Calculated properties

When Cd2MgSe2Te in Immm (lattice fixed to that of Pb2MgSe2Te) is calculated with r2SCAN meta-GGA, the min. optical phonon freq. at Γ (imag. as negative) is -97.21 cm-1.
When AlCuPt2 in P4/mmm is calculated with DFT (PBEsol), the V/N is 14 Å3/atom.
We ran r²SCAN+D3(BJ)-ATM on ScSb2S4Br in C2/m (remark: doubtful: it includes the strain energy of another functional's geometry) and found that its enthalpy of formation is -1.1 eV/atom.
When Bi2Ni in C2/m (uniaxial [001] strain of +2.4%) is calculated with HSE06 hybrid DFT, the V/N is 24 Å3/atom.
We ran r2SCAN meta-GGA on AgGaO8Se2 in C2/m (under biaxial strain of -2% in the (001) plane) and found that its V/N is 13 Å3/atom.
We ran SCAN on chalcopyrite GeP2Zn in I-42d (under biaxial strain of -1.5% in the (001) plane) and found that its strain-induced change in total energy is 4.475 meV per atom and its avg. in-plane stress (+ = tension) is -2.341 GPa.
We ran rVV10 on SSeZr in R-3m and found that its min. optical phonon freq. at Γ (imag. as negative) is 20.65 cm-1.
We ran DFT (PBEsol) on GaTi3Zn2 in P-3m1 (remark: without LO-TO splitting) and found that its ω_max(Γ) is 277 cm-1.
When Al3AsP2 in Imm2 (under biaxial strain of -1.6% in the (001) plane) is calculated with GFN1-xTB (tight binding), the V/N is 21 Å3/atom.
We ran HSE06 hybrid DFT on Ga3La2Sc in P4/mmm and found that its V/N is 24 Å3/atom.
When ClI5P3Rh3 in P31m is calculated with rVV10 (remark: doubtful: differences from other cells or methods may come from unequal k-meshes, smearings or other settings), the max. Γ phonon freq. (computed cell) is 410.1 cm-1.
We ran r²SCAN+D3(BJ) on Au2P2TeSe3 in P1 and found that its D(E) averaged from about 0.2 eV below to about 0.2 eV above E_F is 0.136 states/eV per atom.
When Au2InSb in Pm (uniaxial [010] strain of -1.5%) is calculated with HSEsol+SOC (remark: doubtful: it relaxed to a cell whose proportions differ from the given one's by over 8%), the V/N is 21 Å3/atom.
We ran PET-OMat-S (machine-learned potential) on ordered In0.6Al0.4P0.8Sb0.2 in R3m and found that its min. optical phonon freq. at Γ (imag. as negative) is 29.30 cm-1.
When cubic RuTe2 is calculated with DFT (PBEsol) (remark: without LO-TO splitting), the ω_max(Γ) is 237 cm-1. In the lab, RuTe2 (Pa-3) shows a highest zone-centre phonon of 247 cm⁻¹ (single crystal, 80 K, far-infrared reflectance peak).
We ran SevenNet-0 (machine-learned potential) on Mg6O8Ti in Fm-3m (uniaxial [001] strain of -1.5%) and found that its strain-induced change in total energy is 1.114 meV per atom and its longitudinal stress in uniaxial tension (+) or compression (−) is -2.340 GPa.